We ran DD-RSH-CAM with spin-orbit coupling on CdSb-type zinc monoarsenide (at the r²SCAN equilibrium geometry) and found that its computed lowest direct bandgap is 1.34 eV. We ran HSE06+D3 on ZnGdCsTe3 (Cmcm) and found that its Gd spin magnetic moment ms is 7.04 μB. We ran AM05 on calcite-type cadmium carbonate and found that its bulk modulus K is 96 GPa. As measured, it has a bulk modulus of 98 GPa (powder, 295 K, X-ray P-V data to 7.3 GPa). When BiRbGeS4 (P21/c) is calculated with vdW-DF2, the cell parameter a is 6.933 Å, the unit-cell parameter b is 7.114 Å, the c-axis lattice parameter is 18.219 Å and the beta is 108.23 deg.